formula; symmetry; case; functional; remark; result; lab value
Si₂GeSn; P6̄m2, No. 187; -; optB88-vdW; -; calculated band gap 0.00 eV; -
Re₂Cr; P3̄m1, No. 164; (101̄0) plane strained biaxially by +2.4%; GGA-PBEsol; -; "electronic DOS in a window of about ±0.2 eV centered on the Fermi energy 1.109 states/eV per atom; E(ε) − E(0) 25.78 meV atom⁻¹; mean in-plane stress σ_∥ (positive = tensile) 11.45 GPa"; -
TaAs; F4̄3m, No. 216; -; SCAN; -; calculated band gap 0.00 eV; -
Ge₅Si₉; R3m, No. 160; [0001] axis strained uniaxially by -0.75%; LDA; -; average volume per atom 20.6 A^3/atom; -
HfSSe; P3m1, No. 156; -; PBE+D3(BJ); doubtful; average volume per atom 22.9 A^3/atom; -
Ag₂Ni₃SbO₈; R3̄m, No. 166; -; PBE+U; -; magnetization M 0.21 μ_B/atom; -
GeBiSb₃Te₇; P3m1, No. 156; +1.5% (0001) biaxial strain, out-of-plane dimension fixed; r2SCAN+rVV10; -; calculated minimum direct energy gap 0.499 eV; -
TaMoC₂; P4/mmm, No. 123; -; GGA-PBEsol; -; calculated band gap 0.00 eV; -
Hf₃Zr₂S₁₀; C2/m, No. 12; -; GGA-PBE; -; harmonic average of the effective mass of holes over crystal directions 0.672 m0; -
HfZrTi₂N₄; Fmmm, No. 69; -; r²SCAN; -; "electronic DOS in a window of about ±0.4 eV centered on the Fermi energy 0.410 states/eV per atom; energy relative to the I4̄m2 ordering 6.877 meV atom⁻¹"; -
C15 CaAl₂; Fd3̄m, No. 227; at p = 2 GPa; PET-MAD-S 1.6 (machine-learned potential); -; average volume per atom 20.6 A^3/atom; CaAl2 (Fd-3m) at ambient pressure: volume = 21.49 Å³/atom (diffraction)
SnSiGe2; Fmm2; +3% biaxial strain in the (001) plane; optB88-vdW; -; "electronic DOS in a window of about ±0.2 eV centered on the Fermi energy 0.095 states/eV per atom; E(ε) − E(0) 13.69 meV atom⁻¹; mean in-plane stress σ_∥ (positive = tensile) 2.436 GPa"; -
Ti₄W₃IrSi₈; Pm, No. 6; [010] axis strained uniaxially by +2%; GGA-PBEsol; -; "maximum first-shell bond length around iridium 2.616 Å; average transverse strain -0.678 %"; -
Co₃NiCu₃Hg; P6̄m2, No. 187; lattice fixed to that of Co₃NiCu₃Zn; LAK; -; "electronic DOS in a window of about ±0.2 eV centered on the Fermi energy 0.624 states/eV per atom; spin polarization ratio near the Fermi energy -49.71 %; highest spin moment of any atom 1.875 μB"; -
Mo5W3; Im-3m; -; AM05; -; electronic DOS in a window of about ±0.2 eV centered on the Fermi energy 0.570 states/eV per atom; -
SnS2; -; sheet, on the lattice of PtS2; HSE06@PBE; -; calculated minimum direct energy gap 2.672 eV; -
CrMoC₂; R3̄m, No. 166; (0001) plane strained biaxially by +2%; GGA-PBE; -; magnetization M 0.42 μ_B/atom; -
MnNb2O6; P42/mnm; -; r²SCAN; -; calculated band gap 0.73 eV; -
Zr₂Co₂PSb; R3m, No. 160; at p = 3 GPa; GW (G0W0 from PBE); -; calculated band gap 1.34 eV; -
cubic CrN; -; uniaxially strained by -3% along [111], zero transverse strain; r²SCAN; not the ground state; magnetization M 1.43 μ_B/atom; -
InGa2NSb2; I-4m2; -; PET-MAD-S 1.6 (machine-learned potential); -; average volume per atom 23.5 A^3/atom; -
PtNi₃; R3̄m, No. 166; treated as non-magnetic; LDA; doubtful; electronic DOS in a window of about ±0.4 eV centered on the Fermi energy 2.009 states/eV per atom; -
β-Tl; -; -; WC; doubtful: it includes the strain energy of another functional's geometry; structural energy difference ΔE relative to the hcp phase 4.94 meV atom⁻¹; -
CdZnO₂; P3m1, No. 156; (0001) plane strained biaxially by +3%; GGA-PBE; doubtful: the gap is so narrow that the bands may be crossed or inverted; calculated minimum direct energy gap 0.082 eV; -